Pt$_5$NiGe$_2$Si$_2$ [Cm], -3% biaxial strain in the (001) plane, other dimensions held | GGA-PBE | total density of states (TDOS) at E$_F$ 0.338 states/eV per atom
AgAl [Pmmn], +1.2% biaxial strain in the (010) plane | RPBE | total density of states (TDOS) at E$_F$ 0.256 states/eV per atom | strain-induced change in total energy 1.094 meV atom⁻¹ | average in-plane stress (σ$_{xx}$ + σ$_{yy}$)/2 (tensile > 0) 0.909 GPa
Al3Sn [I4/mmm] | r²SCAN | total density of states (TDOS) at E$_F$ 0.383 states/eV per atom | mean Fermi velocity ⟨v$_F$⟩ 13.94 10⁵ m/s
Ti$_2$AgCu [P4mm], +0.75% biaxial strain in the (001) plane | r²SCAN | total density of states (TDOS) at E$_F$ 0.572 states/eV per atom | mean Fermi velocity ⟨v$_F$⟩ 3.777 10⁵ m/s | strain-induced change in total energy 0.843 meV atom⁻¹ | average in-plane stress (σ$_{xx}$ + σ$_{yy}$)/2 (tensile > 0) 1.108 GPa
rock-salt HfN [Fm-3m] | LAK | total density of states (TDOS) at E$_F$ 0.308 states/eV per atom | mean Fermi velocity ⟨v$_F$⟩ 10.88 10⁵ m/s
SrRuO3 [I4/mcm], at 5 GPa | GGA-PBEsol | total density of states (TDOS) at E$_F$ 0.464 states/eV per atom | spin polarization near the Fermi level -10.24 % | maximum spin magnetic moment on a single atom 1.064 μB | enthalpy difference with respect to the Cmcm structure -30.54 meV atom⁻¹ [experiment: SrRuO3 (Pnma) at ambient pressure: ordered moment = 1.4 μB (for Ru, neutron powder diffraction)]
Sc2Zn2CP2 [P-6m2], -1.2% biaxial strain in the (0001) plane | PW91 | total density of states (TDOS) at E$_F$ 0.191 states/eV per atom
Fe3NiP [Pm-3m] | r²SCAN | total density of states (TDOS) at E$_F$ 1.118 states/eV per atom | spin polarization near the Fermi level -71.29 % | maximum spin magnetic moment on a single atom 2.553 μB
δ′-NbN [P63/mmc], -3% biaxial strain in the (11-20) plane | GGA-PBE | total density of states (TDOS) at E$_F$ 0.206 states/eV per atom | mean Fermi velocity ⟨v$_F$⟩ 5.088 10⁵ m/s | strain-induced change in total energy 41.56 meV atom⁻¹ | average in-plane stress (σ$_{xx}$ + σ$_{yy}$)/2 (tensile > 0) -21.17 GPa
Si$_2$CGe [R3m] | GGA-PBEsol | total density of states (TDOS) at E$_F$ 0.223 states/eV per atom | mean Fermi velocity ⟨v$_F$⟩ 8.056 10⁵ m/s
Zr$_3$Sc [Pm-3m], +3.38% shear strain between [110] and [001] | r²SCAN | total density of states (TDOS) at E$_F$ 1.536 states/eV per atom | strain-induced change in total energy 3.178 meV atom⁻¹ | τ 1.501 GPa
VCo2 [P-3m1], on the lattice of VCr2 | GGA-PBEsol | total density of states (TDOS) at E$_F$ 1.347 states/eV per atom | mean Fermi velocity ⟨v$_F$⟩ 2.100 10⁵ m/s | spin polarization near the Fermi level -22.23 % | maximum spin magnetic moment on a single atom 1.001 μB